Simulation summary

Experimentally, bulk CdCl2 (phase not stated) has a band gap of 6.7 eV (35 K, approximate, onset of interband transition above exciton peak, reflectance). Calculations on a 2D sheet of CdCl2 (P-4m2, No. 115) (3 layers thick) with r2SCAN+rVV10 (remark: doubtful: the cell may not be fully relaxed) yield a theoretical energy gap of 3.7 eV.
With PBE0@PBE, we obtain for Zr2Se3S3 (Pm, No. 6) a theoretical energy gap of 1.9 eV.
Calculations on a LaOF(110) slab (F-43m, No. 216) (film thickness 10.2 Å) with LDA yield a theoretical energy gap of 3.9 eV.
Calculations on a 2D sheet of MgZnI4 (P2/m, No. 10) (2 layers thick) with GLLB-SC yield a theoretical energy gap of 3.1 eV.
Calculations on FeTeS (Pmn2_1, No. 31) with r2SCAN yield a theoretical energy gap of 0.6 eV.
Calculations on a Ti2PtPdSi2(100) slab (Pmn2_1, No. 31) (film thickness 5.7 Å) with PBEsol yield a theoretical energy gap of 0.0 eV.
Calculations on an In3GaAs2Sb2(010) slab (Cm, No. 8) (film thickness 8.8 Å) with HSE06 yield a theoretical energy gap of 1.4 eV.
Calculations on GaAl5PSb5 (Pm) with HSE06@PBE yield a theoretical energy gap of 1.0 eV.
Measurements on bulk Mo (Im-3m) find a band gap of 0 eV (a metal, no gap). Calculations on a bcc Mo(001) slab (film thickness 11.0 Å) with r2SCAN yield a theoretical energy gap of 0.0 eV.
Calculations on a HfSnO4(010) slab (Pnc2, No. 30) (film thickness 4.9 Å) with PBE yield a theoretical energy gap of 2.2 eV.
With PBE, we obtain for the (001) surface of ZnWO4 (P2/c) (10.0 Å film) a theoretical energy gap of 3.2 eV.
With PBE+D3(BJ), we obtain for Mg2Cd2SeS3 (Cm) a theoretical energy gap of 1.9 eV.
As measured, LiTaO3 (R3c) has a band gap of 4.8 eV. Calculations on ferroelectric LiTaO3 with PBEsol yield a theoretical energy gap of 3.7 eV.
With HSE06@PBE, we obtain for a Nb2CO2Se(100) slab (P2_1, No. 4) (film thickness 5.4 Å) a theoretical energy gap of 1.9 eV.
Calculations on a Hf3TiO8(010) slab (Immm, No. 71) (film thickness 10.0 Å) with HSEsol yield a theoretical energy gap of 3.7 eV.
Calculations on a sheet of Bi2Sb4Te6Se3 with PBE yield a theoretical energy gap of 0.6 eV.
With PBEsol, we obtain for a ScAlN2(110) slab (P4/mmm, No. 123) (film thickness 8.6 Å) a theoretical energy gap of 1.3 eV.
With PBE+rVV10L, we obtain for a Nb2AsP(010) slab (Imm2, No. 44) (film thickness 3.4 Å) (remark: doubtful: the gap is so narrow that the bands may be crossed or inverted) a theoretical energy gap of 0.1 eV.
With LDA, we obtain for Mg2CdZn3O6 (C2, No. 5) a theoretical energy gap of 1.1 eV.
Calculations on ZnCdAl4Se8 (C2, No. 5) with HSE06@PBE yield a theoretical energy gap of 3.0 eV.
Calculations on K3B2TaNb2O12 (Amm2, No. 38) with PBEsol yield a theoretical energy gap of 2.3 eV.
Measurements on bulk Si3N4 (amorphous) find a band gap of 5.0 eV (298 K). With PBE+D3, we obtain for a β-Si3N4(0001) slab (film thickness 5.8 Å) a theoretical energy gap of 2.3 eV.
Experiment gives PbS (Fm-3m) a band gap of 0.42 eV (300 K). Calculations on galena (PbS) (Fm-3m, No. 225) with PBE yield a theoretical energy gap of 0.5 eV.
With LDA, we obtain for the (11-20) surface of Ga2Al2N3P (P3m1) (5.0 Å film) a theoretical energy gap of 1.1 eV.
With PBEsol, we obtain for MgHgZn4O6 (Cm, No. 8) (remark: doubtful: the gap is so narrow that the bands may be crossed or inverted) a theoretical energy gap of 0.1 eV.
Calculations on KNaLa2Ti4O12 (Imm2, No. 44) with PBE0 yield a theoretical energy gap of 4.3 eV.
In experiments on bulk NbC (NaCl type, Fm-3m), the band gap is 0 eV (a metal, no gap). Calculations on a NbC(10-10) slab (P6_3/mmc, No. 194) (film thickness 21.6 Å) with PBE yield a theoretical energy gap of 0.0 eV.
With PBE, we obtain for SnSiO4 (Pmn21) a theoretical energy gap of 1.8 eV.
As measured, bulk CoC2N2S2 (C2/m) has a band gap of 3.2 eV (powder, diffuse reflectance). With HSEsol, we obtain for a 2D sheet of CoC2N2S2 (C2/m, No. 12) (number of layers: 1) a theoretical energy gap of 1.8 eV.
Calculations on the (001) surface of RhCo (C2/m) (11.8 Å film) with PBEsol yield a theoretical energy gap of 0.0 eV.
With HSE06, we obtain for ScGe2SbSe5 (P3m1) a theoretical energy gap of 1.0 eV.
Calculations on Si3C2Sn (Cm, No. 8) with PBE yield a theoretical energy gap of 0.0 eV.